| Crystal | Space group | System | Functional | Remark | Result | expt. |
|---|---|---|---|---|---|---|
| Si₄Ge₃C | P4̄3m, no. 215 | -1.5% uniaxial strain along [111] | DFT (PBEsol) | - | density of states at the Fermi level 0.058 states/eV per atom | - |
| IrMoO5 | Amm2 | -0.8% biaxial strain in the (001) plane | DFT (PBE) | - | calculated band gap 0.00 eV | - |
| Cu₂Zn₃O₅ | Imm2, no. 44 | - | DFT (PBEsol) | doubtful | volume 11.6 Å³ per atom | - |
| PbHgSeTe | R3m | - | DFT (r2SCAN) | without LO-TO splitting | highest zone-center phonon 131 cm⁻¹ | - |
| MgSe | F4̄3m, no. 216 | on the lattice of MgS | DFT (PBE) | - | mean distance to the nearest neighbour 2.466 Å; mean distance from the Se site to its 4 nearest neighbours 2.466 Å | - |
| SnBi2Sb2Te7 | P3m1 | - | rev-vdW-DF2 | - | lattice constant a 4.394 Å; lattice constant c 23.97 Å; density 6.933 g/cm³; mean distance to the nearest neighbour 3.098 Å; shortest distance from Bi to its first shell of neighbours 3.082 Å; longest distance from Bi to its first shell of neighbours 3.271 Å | - |
| PtSiCSn | P3m1 | +0.75% biaxial strain in the (0001) plane | rev-vdW-DF2 | - | strain normal to the (0001) plane -0.418 % | - |
| α-GeTe | - | - | DFT (PBE) | - | lattice constant a 4.226 Å; lattice constant c 10.90 Å; density 5.914 g/cm³; mean distance to the nearest neighbour 2.853 Å | a = 4.165, c = 10.67 Å (rhombohedral distorted rocksalt, 309 K, hexagonal setting, neutron powder diffraction), density 6.14 g/cm³ |